DFT results

Calculations on AlGaO3 in R3 (+1.5% biaxial strain in the (0001) plane) with PET-OMat-S (machine-learned potential) yield a volume of 10 Å³ per atom.
With DFT (PBEsol), we obtain for Ga2AlAs3 in P-4m2 (+3% biaxial strain in the (110) plane) a strain normal to the (110) plane of -2.966 %.
With MACE-MPA-0 (machine-learned potential), we obtain for RuPbO2S in P4/mmm a lowest optical phonon at the zone centre (negative if imaginary) of -200.5 cm⁻¹.
Calculations on Zn2CaP2 in P-3m1 (+0.75% biaxial strain in the (11-20) plane) with DFT (PBEsol) (remark: without LO-TO splitting) yield a highest zone-center phonon frequency of 294 cm⁻¹.
With DFT (PBE), we obtain for RuPdSi2 in P21/m (-1% biaxial strain in the (001) plane) a longest distance from Si to its first shell of neighbours of 3.091 Å and a strain normal to the (001) plane of 0.820 %.
With revPBE, we obtain for ruthenium mononitride in P-62m a computed band gap of 0.0 eV.
Calculations on TiSO5 in Pnma with HSEsol yield a computed smallest direct gap of 3.584 eV.
Calculations on Pb3SnSe4 in P4/mmm (+0.8% uniaxial strain along [110]) with DFT (PBE) yield an energy relative to the unstrained cell of 0.621 meV/atom and a uniaxial stress, positive in tension of 0.853 GPa.
Calculations on A15 vanadium-gallium (+3.38% shear strain between [110] and [001]) with DFT (PBEsol) yield a density of states within about 0.2 eV of the Fermi level of 1.751 states/eV per atom, an energy relative to the unstrained cell of 0.707 meV/atom and a shear stress of 0.641 GPa.
With DFT (r2SCAN), we obtain for HfZnTl2S4 in C2/m a formation energy of -1.1 eV per atom.
With PET-OMAD-S (machine-learned potential), we obtain for SnTiS4 in Imma (+1% uniaxial strain along [100]) a volume of 21 Å³ per atom.
Calculations on monoclinic TaBiBa2O6 with DFT (PBE) yield a volume of 16 Å³ per atom.
With DFT (PBE), we obtain for a two-dimensional (2D) nanosheet of Zn3CdO4 (remark: doubtful) an electron affinity of 4.2 eV.
As measured, unstrained Pb2FeTaO6 (alloy, R3m) has an ordered moment of 3.08 μB (for Fe, 10 K, neutron powder diffraction). Calculations on lead ferrotantalate in Pmm2 (-1% biaxial strain in the (010) plane) with DFT (PBEsol) (remark: not the ground state) yield a density of states within about 0.2 eV of the Fermi level of 0.266 states/eV per atom, a spin polarisation near the Fermi level of -55.04 % and a largest spin moment on one atom of 3.438 μB.
With PET-OMat-S (machine-learned potential), we obtain for Cd2SnGeAs4 in Aem2 a transverse speed of sound in a polycrystal of 2.037 km/s and an elastic Debye temperature of 222.4 K.
Calculations on Sn4Cu3Pt in P2/m (+2% biaxial strain in the (010) plane) with DFT (PBE) yield a lattice constant a of 5.324 Å, a lattice constant b of 4.121 Å, a lattice constant c of 7.335 Å, a density of 8.880 g/cm³, a mean distance to the nearest neighbour of 2.697 Å and a shortest distance from Sn to its first shell of neighbours of 2.728 Å.